Simulation summary

formula & space group & system & theory & remark & result & experiment \\
\hline
TiNb3C2N2 & P3m1 & - & DFT-LDA & - & density of states within about 0.4 eV of the Fermi level 0.528 states/eV per atom & - \\
AlVSi2S2 & P4mm & - & revTPSS & doubtful: it includes the strain energy of another functional's geometry & formation energy -0.38 eV per atom & - \\
HfTiVN3 & C2 & - & DFT (PBE) & - & density of states within about 0.4 eV of the Fermi level 0.516 states/eV per atom; spin polarisation near the Fermi level 15.60 %; largest spin moment on one atom 1.114 μB & - \\
AlBNAs & P-6m2 & on the lattice of AlBNP & DFT-LDA & - & bulk modulus 106 GPa & - \\
HfN & F-43m & - & DFT-LDA & - & volume 14.1 Å³ per atom & HfN (Fm-3m): volume = 11.53 Å³/atom (diffraction) \\
PbZnSe2 & P3m1 & - & DFT (PBEsol) & - & hole mass (harmonic mean over directions) 0.431 m_e & - \\
ZrTiS4 & P4/nbm & - & B3LYP & - & calculated band gap 1.57 eV & - \\
HfSSe & P-3m1 & - & PBE+D3(BJ) & - & bulk modulus 37 GPa & - \\
CsTlCl3 & Fm-3m & +2% uniaxial strain along [110] & rSCAN & doubtful & hole mass (harmonic mean over directions) 0.608 m_e & - \\
Cd3Be3S5Se & P3m1 & +2% uniaxial strain along [0001] & GLLB-SC & - & mean electron effective mass 0.28 electron masses & - \\
HfZrMo4N6 & P3m1 & +0.8% biaxial strain in the (0001) plane & DFT (PBE) & - & lattice constant a 2.952 Å; lattice constant c 17.27 Å; density 9.398 g/cm³; mean distance to the nearest neighbour 2.213 Å; shortest distance from Mo to its first shell of neighbours 2.187 Å; longest distance from Mo to its first shell of neighbours 2.222 Å & - \\
In6GaP2As5 & R3m & - & PET-MAD-S 1.6 (machine-learned potential) & - & volume 26.9 Å³ per atom & - \\
BiFeO3 & R3m & - & DFT (PBEsol) & - & density of states within about 0.2 eV of the Fermi level 0.549 states/eV per atom; spin polarisation near the Fermi level -58.59 %; largest spin moment on one atom 2.836 μB & BiFeO3 (rhombohedrally distorted perovskite, R3c): ordered moment = 4.11 μB (single crystal, for Fe) \\
Sr2ZrPbO6 & P4/mmm & on the lattice of Ba2ZrPbO6 & DFT (PBE) & doubtful & lowest optical phonon at the zone centre (negative if imaginary) -159.4 cm⁻¹ & - \\
TiCrC2 & R-3m & +1% uniaxial strain along [11-20] & MACE-MPA-0 (machine-learned potential) & - & volume 9.0 Å³ per atom & - \\
Nb2MoN3 & P-6m2 & - & DFT (PBEsol) & - & volume 10.2 Å³ per atom & - \\